First-principles data

formula & space group & method & remark & result & lab value \\
\hline
YRhCu & No. 187 & r²SCAN & - & mean Bader effective charge Q_B of Y 1.75 e; mean Bader effective charge Q_B of Rh -1.28 e; mean Bader effective charge Q_B of Cu -0.48 e & - \\
Sr2PdSi2 & No. 12 & r²SCAN & - & ε_2^inter(0.5 eV) 55; ε_2^inter(0.75 eV) 15; ε_2^inter(1 eV) 14; ε_2^inter(1.25 eV) 13; ε_2^inter(1.5 eV) 14; ε_2^inter(2 eV) 11 & - \\
Cs2RbCr2Cl7 & No. 139 & r²SCAN+U+rVV10 & - & saturation magnetisation μ_0M_s 0.28 T; spin polarization P at the Fermi energy 100 % & - \\
As4Te3 & R-3m & r²SCAN+rVV10 & - & ε_2^inter(0.5 eV) 52; ε_2^inter(0.75 eV) 66; ε_2^inter(1 eV) 75; ε_2^inter(1.25 eV) 87; ε_2^inter(1.5 eV) 77; ε_2^inter(2 eV) 57 & - \\
KTiPSe5 & C2/m & HSE & - & computed min. direct gap 1.76 eV; computed fundamental gap including spin–orbit effects 1.63 eV & - \\
BaPt4Sn4 & No. 86 & r²SCAN & - & closest Pt–Sn contact distance 2.68 Å; closest Ba–Pt contact distance 3.39 Å & - \\
zinc metavanadate & No. 2 & r²SCAN & - & computed bandgap 2.46 eV & ZnV2O6 (C2/m): band gap = 2.09 eV (powder, diffuse reflectance) \\
Ag5Zn2Ga2 & P-1 & r²SCAN & - & Ag 4d PDOS at E_F (states/eV/Ag atom) 0.047; Zn 3d PDOS at E_F (states/eV/Zn atom) 0.006; Ga 4s PDOS at E_F (states/eV/Ga atom) 0.13; Ga 4p PDOS at E_F (states/eV/Ga atom) 0.37 & - \\
Sr4Fe3O10 & I4/mmm & HSE & - & computed bandgap 0.00 eV & - \\
MgPd12Al3 & No. 123 & r²SCAN & - & electric field gradient V_zz at Mg 0.19 ×10²¹ V/m²; EFG asymmetry (Mg) 0.00; absolute value of the nuclear quadrupole coupling constant of magnesium 0.916 MHz; maximum magnesium nuclear quadrupole resonance (NQR) frequency 0.275 MHz & - \\
CsAgNpCl6 & No. 74 & r²SCAN+U & - & modulus of the Np atomic spin moment with SO coupling 2.72 Bohr magnetons; total spin magnetic moment with spin-orbit coupling 2.88 μB per formula unit & - \\
Nb6PtAu & No. 200 & r²SCAN & - & D(E_F) with spin-orbit interaction 1.22 per eV per atom & - \\
ZrCuAs2 & No. 139 & r²SCAN & - & mean imaginary dielectric constant ε₂ due to interband transitions at wavelengths of 800 to 2500 nm 40 & - \\
La2Pt2Cu & Immm & r²SCAN & - & mean Bader effective charge Q_B of La 1.43 e; mean Bader effective charge Q_B of Pt -1.32 e; mean Bader effective charge Q_B of Cu -0.22 e & - \\
LiY3S4 & Pm-3m & r²SCAN & - & plasma energy 4.97 eV; root-mean-square Fermi velocity 9.63 ×10⁵ m/s; λ × ρ_0 19.1 ×10⁻¹⁶ Ω m² & - \\
Ra2GdUO6 & No. 225 & r²SCAN+U & - & computed min. direct gap 2.88 eV; computed fundamental gap including spin–orbit effects 2.60 eV & - \\
La5PtGe2 & Pbam & r²SCAN & - & occupation n_5d per La atom 2.1; La 5d-band center vs. E_F (occupied states) -1.72 eV; occupation n_4f per La atom 0.2; La 4f-band center vs. E_F (occupied states) -1.54 eV; occupation n_5d per Pt atom 8.7; Pt 5d-band center vs. E_F (occupied states) -3.84 eV & - \\
BaPdPtZn & No. 160 & r²SCAN & - & D(E_F) with spin-orbit interaction 0.40 per eV per atom & - \\
K3Na3SrI8 & No. 166 & r²SCAN+rVV10 & - & absolute value of the nuclear quadrupole coupling constant of sodium 0.120 MHz; maximum sodium nuclear quadrupole resonance (NQR) frequency 0.063 MHz; electric field gradient V_zz at Sr 0.80 ×10²¹ V/m²; EFG asymmetry (Sr) 0.00; absolute value of the nuclear quadrupole coupling constant of strontium 5.92 MHz; maximum strontium nuclear quadrupole resonance (NQR) frequency 0.987 MHz & - \\
Ru2Pt & I4/mmm & r²SCAN & - & wavelength of the dip in R(λ) 430 nm; reflectance at the local minimum of the reflection spectrum 72 % & - \\
La3AlO & No. 221 & r²SCAN+rVV10 & - & DOS at E_F 0.48 per eV per atom & - \\
C15H12N2O & P21 & r²SCAN+rVV10 & - & atomic volume 9.3 Å^3/atom & - \\
Ag2BiMnS4 & No. 31 & r²SCAN & - & G-modulus 8.2 GPa; Young's modulus E 23.1 GPa; Poisson's ratio 0.42; calculated density 5.20 g/cm^3; bulk modulus −V(∂P/∂V) 42.0 GPa; A_U 0.79 & - \\
LaGaSn2 & No. 123 & r²SCAN & metallic, and in good metals electrons carry most of the heat & bulk modulus divided by modulus of rigidity 1.69; longitudinal sound velocity v_L 3.88 km/s; transverse wave speed c_T 2.23 km/s; average acoustic velocity 2.48 km/s; θ_D 249 K; amorphous limit of the lattice thermal conductivity 0.53 W/m-K & - \\
CsSc(HPO4)2 & No. 14 & r²SCAN & - & m_e* 27.00 mₑ & - \\
BaSrPt2Ga2 & P-3m1 & r²SCAN & - & hyperbolic window width 0.16 eV; mean imaginary dielectric constant ε₂ due to interband transitions at wavelengths of 800 to 2500 nm 25 & - \\
Sr3PbTe4 & No. 123 & r²SCAN+rVV10 & - & atomic volume 36.4 Å^3/atom & - \\
Cu3Cr2O8 & No. 2 & r²SCAN+U & - & formation energy from the elements -1.30 eV atom⁻¹ & - \\
Mg2ScMoO6 & P1 & r²SCAN+U shifted to the HSE06 gap & - & refractive index n for 589 nm light polarised at 5° to the c axis 2.16; refractive index n along b* at 589 nm 2.29; refractive index for 589 nm light polarised at an angle of 22° to the a-axis 2.38 & - \\
HfRu4Zn2Ge & No. 123 & r²SCAN & - & bulk modulus B 212 GPa & - \\
Ca3Au4Zn2 & No. 12 & r²SCAN & - & D(E_F) with spin-orbit interaction 0.45 per eV per atom & - \\
AuSe2 & No. 28 & r²SCAN & - & occupation n_5d per Au atom 9.4; Au 5d-band center vs. E_F (occupied states) -4.45 eV; occupation n_4p per Se atom 4.3; Se 4p-band center vs. E_F (occupied states) -3.79 eV & - \\